Calculated properties

Compound & Symmetry & System & Method & Remark & Result & lab value \\
\hline
trigonal ordered InP₀.₅As₀.₅ & No. 156 & - & LDA & doubtful: the gap is so narrow that the bands may be crossed or inverted & theoretical smallest direct gap 0.019 eV & - \\
hexagonal GeLaRu₃Si & No. 191 & - & GGA-PBEsol & - & average volume per atom 16.7 Å³/atom & - \\
rhombohedral Mg₄OSe₃ & No. 160 & - & MACE-MPA-0 (machine-learned potential) & - & formation energy -1.41 eV per atom & - \\
O₂Ti-II & - & uniaxially strained by -0.8% along [001] & optB88-vdW & - & average volume per atom 10.4 Å³/atom & unstrained O2Ti (P42/mnm): volume 10.38 Å³/atom (diffraction) \\